Computed values

Calculations on barium titanium sulfide (BaTiS3) in Pna2_1 with r2SCAN+rVV10 yield a volume of 22.6 Å³/atom. As measured, BaTiS3 (P63/mmc) has a volume of 22.92 Å³/atom (diffraction).
Calculations on Ag1 Fe2 Ge1 in P-3 with r2SCAN yield a volume of 14.3 Å³/atom.
With r2SCAN+U, we obtain for Li1 Mg1 O6 Sb1 Ti1 in R3 a volume of 10.7 Å³/atom.
Calculations on In1 K2 O4 Tl1 in R-3m with r2SCAN yield a volume of 15.1 Å³/atom.
With r2SCAN+rVV10, we obtain for Nb2 O5 Sr1 in P2/m a volume of 13.1 Å³/atom.
Calculations on NaCl-type calcium telluride with r2SCAN+rVV10 yield a volume of 32.0 Å³/atom. Measurements on it find a volume of 31.93 Å³/atom (diffraction).
With r2SCAN+rVV10, we obtain for F2 Ru1 S1 in P2_1 a volume of 14.6 Å³/atom.
With r2SCAN, we obtain for full-Heusler Ni2ZrSn a volume of 15.4 Å³/atom. In the lab, it shows a volume of 15.45 Å³/atom (diffraction).
With r2SCAN+U, we obtain for Cs2 Fe1 Ni1 O4 in P-1 a volume of 18.1 Å³/atom.
Calculations on Mg2V3S5 in C2/c with r2SCAN yield a volume of 16.6 Å³/atom.
With r2SCAN+U+rVV10, we obtain for Co3 O5 Te1 in P3_121 a volume of 11.6 Å³/atom.
With r2SCAN, we obtain for beryllium arsenide (Be3As2) in Ia-3 a volume of 14.9 Å³/atom.
Calculations on NiTh4N4 in P4/nmm with r2SCAN yield a volume of 16.6 Å³/atom.
With r2SCAN+U, we obtain for Sr3NiO4 in R-3c a volume of 15.5 Å³/atom.
Calculations on Ba2 Sb1 in I4/mmm with r2SCAN+rVV10 yield a volume of 42.6 Å³/atom.
Calculations on Bi2 Sn3 in R-3m with r2SCAN+rVV10 yield a volume of 31.0 Å³/atom.